First-principles data

crystal  space group  system  functional  remark  result  experimental value
Cd3S2Se  P3m1  neutral cadmium vacancy defect (next to 1 S and 3 Se), 24-atom cell  DFT (PBE)  doubtful: the moment doesn't fit the electron count, so bands are partly filled on this k-mesh  calculated largest energy gap near the Fermi level 0.848 eV; calculated energy gap between occupied and unoccupied states 0.000 eV  -
CoNiCu2  I-4m2  (100) surface, 5.3 Å film  DFT (PBEsol)  -  electronic DOS in a window of about ±0.2 eV centered on the Fermi energy 1.286 states/eV per atom; spin polarization ratio near the Fermi energy -73.32 %; largest local spin magnetic moment μ_spin 1.828 μ_B  -
potassium fluoride  -  slab cut parallel to the (001) plane, about 14 Å thick  DFT (PBE)  -  E_vac − E_CBM 0.8 eV  -
Si13C3  Pm  -  GFN1-xTB (tight binding)  -  electronic DOS in a window of about ±0.4 eV centered on the Fermi energy 0.099 states/eV per atom  -
CaF2-type nickel disilicide  -  (1 1 1) slab, 6.2 Å film  PET-OMat-S (machine-learned potential)  -  γ_surf 1.1 J m-2  -
Mo3WO12  P1  -  PBE+rVV10L+U  -  volume 13 A^3/atom  -
FePd  R-3m  (11-20) surface, 6.8 Å film  r2SCAN meta-GGA  -  magnetic moment 1.8 μB per atom  -
In3Ga3SbP5  P31m  -  DFT (PBE)  -  orientationally averaged effective hole mass (harmonic average) 0.173 m_0  -
ordered GeS0.5Te0.5  Cm  (0 1 0) slab, 10.1 Å film  DFT (PBE)  -  mean nearest-neighbour (NN) spacing 2.528 Å; geometric slab thickness excluding atomic radii 8.300 Å; shortest interatomic distance d_min 2.264 Å  -
HfZr2GeSi2N8  Pm  -  PET-OMat-S+D3(BJ) (machine-learned potential)  -  highest Gamma-point phonon wavenumber of the calculated cell 986.1 cm^-1  -
TlAlPAs  R3m  tin-for-thallium substitution (next to 1 As and 3 P), 1 in 8  MACE-MPA-0 (machine-learned potential)  -  substitutional energy -0.4 eV  -
yttrium gallium aluminum nitride YGaAlN3  Cm  -  DFT (PBEsol)  -  formation energy per atom -1.1 eV/atom  -
calcium diantimonide  Cmcm  -  DFT (PBEsol)  -  electronic DOS in a window of about ±0.2 eV centered on the Fermi energy 0.294 states/eV per atom  -
In4HfGeSi2O14  Cm  -  r2SCAN meta-GGA  -  formation energy per atom -2.4 eV/atom  -
iron  -  slab cut parallel to the (0001) plane, about 10 Å thick, with Ni for the outermost Fe  DFT (PBEsol)  doubtful  electronic DOS in a window of about ±0.2 eV centered on the Fermi energy 1.458 states/eV per atom; spin polarization ratio near the Fermi energy -22.48 %; largest local spin magnetic moment μ_spin 1.145 μ_B  -
Sn2AsBr  Pmn21  -  HSE03  -  calculated electronic band gap 0.6 eV  -
CsCl-type LaHg  Pm-3m  -  DFT (PBE)  -  volume 30 A^3/atom  volume = 28.85 Å³/atom (diffraction)
Ge2SiC  P3m1  antimony-for-germanium substitution (next to 1 C), 1 in 18  LAK  -  electronic DOS in a window of about ±0.4 eV centered on the Fermi energy 0.128 states/eV per atom  -
TaMoS2Se2  P3m1  Cl substituting for S (next to 3 Mo), under -1.5% of biaxial strain in the (0001) plane, 1 in 8  PBE+D3(BJ)  -  a-axis length 3.241 Å; length of lattice vector c 12.27 Å; average nearest-neighbor distance at the 3-coordinate dopant site 2.471 Å; change in average atomic volume -1.174 %  -
tantalum vanadium carbide Ta2VC3  P-3m1  -  DFT (PBEsol)  -  electronic DOS in a window of about ±0.4 eV centered on the Fermi energy 0.404 states/eV per atom  -
ordered Ge0.5Sn0.5O2  Cmmm  (0 1 0) slab, 10.0 Å film  vdW-DF  doubtful: it includes the strain energy of another functional's geometry  γ_surf 1.1 J m-2  -
Zr2SSe2Te  Pm  ultrathin sheet, 2 layers  PBE+D3(BJ)  -  cleaving energy 0.4 J m-2  -
SnBiSbTe4  R3m  -  DFT-LDA  doubtful: the gap is so narrow that the bands may be inverted  orientationally averaged effective hole mass (harmonic average) 0.069 m_0  -
beryllium zinc selenide BeZnSe2  I-42d  (1 1 0) slab, 9.7 Å film  SCAN  doubtful: it includes the strain energy of another functional's geometry  γ_surf 0.5 J m-2  -
PtAgCu2  Pmm2  (110) surface, 6.6 Å film  r2SCAN meta-GGA  doubtful  WF 4.8 eV  -
MgCd2ZnO4  Amm2  -  DFT (PBEsol)  -  a-axis length 3.374 Å; unit-cell parameter b 6.730 Å; length of lattice vector c 9.801 Å  -
rutile ruthenium dioxide  -  (1 0 0) slab, 4.5 Å film  DFT (PBEsol)  -  γ_surf 1.7 J m-2  -
ordered Sb2S1.5Te1.5  Cm  -  HSE06 hybrid DFT  -  calculated direct band gap 0.723 eV  -
ordered W0.5Mo0.5N  Pmm2  neutral tungsten vacancy defect, 32-atom cell, from the pure elements  DFT (PBE)  -  E_form -2.2 eV  -
nickel monosilicide  -  slab cut parallel to the (001) plane, about 8 Å thick, with Co for the outermost Ni  DFT (PBEsol)  -  WF 4.6 eV  -
Lu2NbVO8  I-4  -  DFT (PBEsol)  doubtful  length of lattice vector c 10.83 Å  -
SrCaSi  Pnma  (010) surface, 9.8 Å film  DFT-LDA  doubtful: it includes the strain energy of another functional's geometry  γ_surf 0.8 J m-2  -